Simulation summary

| crystal | symmetry | case | lab value | theory | remark | result |
|---|---|---|---|---|---|---|
| WCrGe2Si2 | Amm2 | +3% (001) biaxial strain, out-of-plane dimension fixed | - | SevenNet-0 (machine-learned potential) | - | energy relative to the unstrained cell 23.71 meV/atom; mean in-plane stress, positive in tension 8.493 GPa |
| PbGe2Si7 | R3m | - | - | PET-OMat-S (machine-learned potential) | - | shear modulus (Hill average) 38.84 GPa; Young's modulus (Hill average) 97.99 GPa; elastic constant C11 128.8 GPa; elastic constant C12 37.38 GPa; elastic constant C13 36.41 GPa; elastic constant C33 139.0 GPa |
| MnFe2Ni9 | Cmmm | - | - | PBEsol | - | volume 10.7 Å³/atom |
| CuSnAl2S5 | P3m1 | pressurized to 4 GPa | - | PBE | - | density of states within about 0.2 eV of the Fermi level 0.325 states/eV per atom |
| ordered GaSe0.5S0.5 | P3m1 | +2% uniaxial deformation along [1-100] | - | PBE+D3(BJ) | - | volume 23.4 Å³/atom |
| berthierite (FeSb2S4) | - | (001) biaxial strain, ε = -1.2% | - | r2SCAN | - | energy relative to the unstrained cell 2.336 meV/atom; mean in-plane stress, positive in tension -1.502 GPa |
| WSSe | P-6m2 | - | WSSe (alloy, P63/mmc): optical gap = 1.77 eV (1 layer, micro-photoluminescence peak) | GW (G₀W₀@PBEsol) | - | calculated smallest direct gap 1.452 eV |
| MgPbS2 | Pmmn | - | - | PBE+D3(BJ) | - | hole mass (harmonic mean over directions) 0.388 m_e |
| NbW3S7Se | Pm | +2% [100] uniaxial strain, lateral dimensions fixed | - | PBE+D3(BJ) | - | density of states within about 0.4 eV of the Fermi level 0.230 states/eV per atom; energy relative to the unstrained cell 4.483 meV/atom; uniaxial stress, positive in tension 4.237 GPa |
| cubic BaSnO3 | Pm-3m | - | bulk modulus = 145.8 GPa (polycrystal, 95% dense, ultrasonic pulse-echo) | LAK | - | bulk modulus 158 GPa |
| Zn5S2Te3 | R3m | -2.25% uniaxial strain along [1-100] | - | PBEsol | - | mean transverse strain 0.656 % |
| Hf2CN | P4/mmm | +3% (100) biaxial strain, out-of-plane dimension fixed | - | PBE | - | calculated band gap 0.00 eV |
| ordered Mg0.5Zn0.5O | P3m1 | (11-20) biaxial strain, ε = +1.5% | - | PBE | - | volume 12.5 Å³/atom |
| Fe6PtPd | P4/mmm | +3.6% shear strain between [100] and [001] | - | PBEsol | - | mean distance to the nearest neighbour 2.550 Å; shortest distance from Pt to its first shell of neighbours 2.553 Å; longest distance from Pt to its first shell of neighbours 2.646 Å |
| zinc telluride | - | (110) biaxial strain, ε = +1.5% | unstrained ZnTe (F-43m): band gap = 2.3 eV (bulk) | GLLB-SC | - | calculated smallest direct gap 1.831 eV |
| Ta2SnPbS4 | P-6m2 | - | - | PBE | doubtful | density of states within about 0.4 eV of the Fermi level 0.315 states/eV per atom |
| ScBSb2 | P3m1 | - | - | PBEsol | - | calculated band gap 0.00 eV |
| Li9Ge4 | P63/mmc | +2.4% uniaxial strain along [0001] | - | PET-MAD-S 1.6 (machine-learned potential) | - | energy relative to the unstrained cell 2.829 meV/atom; uniaxial stress, positive in tension 2.327 GPa |
| PZO | Cmcm | +1.6% uniaxial deformation along [100] | - | r2SCAN | - | energy relative to the unstrained cell 2.448 meV/atom; uniaxial stress, positive in tension 3.638 GPa |
| magnesium metasilicate perovskite | - | -0.75% uniaxial deformation along [100] | unstrained MgSiO3 (enstatite, Pbca): band gap = 8.8 eV (300 K, normal-incidence specular reflectance) | HSE06@PBE | - | calculated smallest direct gap 7.967 eV |
| Sn2TiSiO8 | Cmm2 | - | - | SevenNet-0 (machine-learned potential) | - | bulk modulus 196 GPa |
| W3MoCrN5 | P3m1 | +0.5% uniaxial deformation along [0001] | - | PBEsol | doubtful | largest spin moment on one atom 0.516 μB |
| Ag3Zn3InSn | Pm | - | - | SevenNet-0 (machine-learned potential) | without LO-TO splitting | top optical phonon 173 cm-1 |
| thallium bismuth sulfide | R-3m | pressurized to 0.5 GPa | TlBiS2 (R-3m) at ambient pressure: band gap = 0.4 eV | PBE | - | calculated smallest direct gap 0.401 eV |
| Ag2PbSnS4 | C2/m | +0.8% uniaxial deformation along [100] | - | PBE+D3 | - | calculated band gap 0.00 eV |
| tungsten disulfide | P63/mmc | +2% uniaxial deformation along [11-20] | - | LDA | - | energy relative to the unstrained cell 4.919 meV/atom; uniaxial stress, positive in tension 4.621 GPa |
| Rb2TeCl3I3 | R3m | - | - | HSE06@PBE | - | calculated smallest direct gap 2.861 eV |
| α-cristobalite germania | - | - | a = 4.99, c = 7.06 Å (α-cristobalite type); GeO2 (tetragonal, P42/mnm): density = 6.28 g/cm³ (single crystal) | PBE | - | density 3.662 g/cm³; lattice constant a 5.097 Å |
| cubic perovskite potassium zinc fluoride | Pm-3m | - | volume = 13.29 Å³/atom (diffraction) | PBEsol+D3(BJ) | - | volume 13.0 Å³/atom |
| BaHgF4 | R-3m | pressurized to 8 GPa | - | PET-OMat-S (machine-learned potential) | - | volume 16.2 Å³/atom |
| magnesium sulfide | P63mc | (0001) biaxial strain, ε = -3% | unstrained MgS (Fm-3m): volume = 17.61 Å³/atom (diffraction) | PBEsol | - | volume 21.8 Å³/atom |
| VGeSi | I4mm | - | - | PBEsol | - | volume 13.4 Å³/atom |